Computed values

According to r2SCAN, NaIBr<sub>6</sub> in P-1 has a volume of 40.0 Å³ per atom.

According to PET-OMat-S (machine-learned potential), Mn<sub>5</sub>PtNi<sub>2</sub> in I4/mmm has an energy of formation of -0.10 eV per atom.

According to r²SCAN+rVV10, HfPoSe<sub>4</sub> in P2/m has a computed smallest direct gap of 1.387 eV.

According to HISS, Cd<sub>4</sub>Ag<sub>4</sub>Bi<sub>3</sub>Sb in I4mm has a density of states within about 0.4 eV of the Fermi level of 0.267 states/eV per atom.

According to r²SCAN-L, Sr<sub>2</sub>CoSbO<sub>6</sub> in I4/m (remark: not the ground state) has a net moment of 0.40 μB per atom.

According to EAM (force field), Zr5Al3 in I4/mcm (-2.25% uniaxial strain along [001]) has a volume of 21.4 Å³ per atom.

According to SCAN+rVV10, Ag<sub>5</sub>Al<sub>4</sub> in P6<sub>3</sub>/mcm (remark: doubtful: it includes the strain energy of another functional's geometry) has an energy of formation of -0.05 eV per atom.

According to PBEsol, Co<sub>3</sub>Pt in P-6m2 has an orbital moment of the most magnetic element of 0.086 μB.

According to LDA, YTlSe<sub>2</sub> in R-3m has a volume of 26.7 Å³ per atom.

At the r2SCAN level, Pt4S in P-421c (at 5 GPa) shows a density of states within about 0.2 eV of the Fermi level of 0.469 states/eV per atom.

At the r2SCAN level, an isolated sheet of InGa<sub>2</sub>TeSe<sub>2</sub> (ε<sub>yy</sub> = +3%, other strain components zero, y in-plane and ⊥ shortest lattice vector) shows a computed smallest direct gap of 1.461 eV.

At the optPBE-vdW level, TiAlN2 in R-3m shows a density of states within about 0.2 eV of the Fermi level of 0.357 states/eV per atom and a mean Fermi velocity of 4.609 10⁵ m/s.

According to HSE06, BaCa<sub>2</sub>NP in P4/mmm (under 4.5 GPa pressure) has a computed band gap of 0.43 eV.

At the PET-OMat-S (machine-learned potential) level, Al<sub>7</sub>P<sub>4</sub>Sb<sub>3</sub> in R3 (-1% biaxial strain parallel to (11-20)) shows an energy relative to the unstrained cell of 2.046 meV/atom and a mean in-plane stress, positive in tension of -1.366 GPa.

At the LDA level, C<sub>2</sub>H<sub>12</sub>Ga<sub>2</sub>N<sub>2</sub> in P2<sub>1</sub>/c shows a mean electron mass of 0.97 electron masses.

At the PBEsol level, BaAlTe<sub>2</sub>F in P4/mmm shows an energy of formation of -1.55 eV per atom.

According to LDA, ScY<sub>6</sub>GaN<sub>8</sub> in P3m1 (at the lattice parameters of ScIn<sub>6</sub>GaN<sub>8</sub>) has a mean electron mass of 0.37 electron masses.

At the r2SCAN level, Sc<sub>5</sub>RhPd<sub>4</sub> in P4/mmm (-2% biaxial strain parallel to (100)) (remark: doubtful) shows an energy relative to the unstrained cell of 8.676 meV/atom.

According to OFR2, Cd<sub>3</sub>MgO in Pm-3m has an energy of formation of -0.11 eV per atom.

At the r2SCAN level, NiRhAl<sub>2</sub> in Imm2 shows a density of 6.823 g/cm³, a mean distance to the nearest neighbour of 2.486 Å, a lattice constant a of 2.859 Å, a lattice constant b of 7.636 Å, a lattice constant c of 4.807 Å and a mean distance from the Rh site to its 12 nearest neighbours of 2.668 Å.

At the rMS-RPBEl level, VWS3Se in R3m (remark: doubtful: it includes the strain energy of another functional's geometry) shows an energy of formation of -0.69 eV per atom.

At the r2SCAN level, TiCo<sub>5</sub> in Cm (remark: doubtful) shows a computed band gap of 0.00 eV.

According to PBEsol+SOC, YUO4 in I41/amd (remark: doubtful) has a density of states within about 0.4 eV of the Fermi level of 0.778 states/eV per atom, a largest spin moment on one atom of 0.654 μB and a largest orbital moment on one atom, in size of 0.937 μB.

At the WC level, Y<sub>3</sub>PdAg<sub>2</sub> in P4/mmm (remark: doubtful: it includes the strain energy of another functional's geometry) shows an energy of formation of -0.53 eV per atom.

At the PBEsol+D3(BJ) level, Mg<sub>3</sub>Zn<sub>3</sub>S<sub>2</sub>Se<sub>4</sub> in P3m1 shows a computed band gap of 1.64 eV.

At the HLE17 level, CSe2 in P42/mnm (at 4 GPa) (remark: doubtful) shows a hole mass (harmonic mean over directions) of 0.658 m_e.

At the SevenNet-l3i5 (machine-learned potential) level, manganese sesquioxide in R-3 (-3% biaxial strain parallel to (0001)) (remark: doubtful) shows an energy relative to the unstrained cell of 14.99 meV/atom and a mean in-plane stress, positive in tension of -8.150 GPa.

According to vdW-DF3-opt2, Mo<sub>3</sub>S<sub>4</sub>Te<sub>2</sub> in P3m1 (biaxially strained by -3% in the (0001) plane, cell otherwise fixed) has an energy relative to the unstrained cell of 29.17 meV/atom and a mean in-plane stress, positive in tension of -7.552 GPa.

Experiment gives C6H2Cl4 (P21/c) a volume of 15.79 Å³/atom (200 K, diffraction). According to PET-MAD-S 1.6+D3(BJ) (machine-learned potential), C<sub>6</sub>H<sub>2</sub>Cl<sub>4</sub> in P2<sub>1</sub>/c (remark: doubtful: it relaxed to a cell whose proportions differ from the given one's by over 8%) has a volume of 16.0 Å³ per atom.

In experiments on unstrained AgInSe2 (I-42d), the band gap is 1.2 eV (powder, optical band gap). At the HSE06 level, chalcopyrite silver indium selenide in I-42d (+0.5% biaxial strain parallel to (110)) shows a computed band gap of 0.98 eV.

According to r2SCAN, V2Cr3 in I4/mmm (-3% biaxial strain in the (001) plane) has a density of states within about 0.2 eV of the Fermi level of 0.619 states/eV per atom, an energy relative to the unstrained cell of 35.88 meV/atom and a mean in-plane stress, positive in tension of -16.38 GPa.

At the PBEsol level, Ru<sub>2</sub>NiSn<sub>3</sub> in Cmmm shows a density of states within about 0.2 eV of the Fermi level of 0.603 states/eV per atom, a shear modulus (Hill average) of 73.80 GPa, a Young's modulus (Hill average) of 190.4 GPa, a Poisson's ratio (Hill average) of 0.290, a longitudinal speed of sound in a polycrystal of 5.191 km/s and a transverse speed of sound in a polycrystal of 2.824 km/s.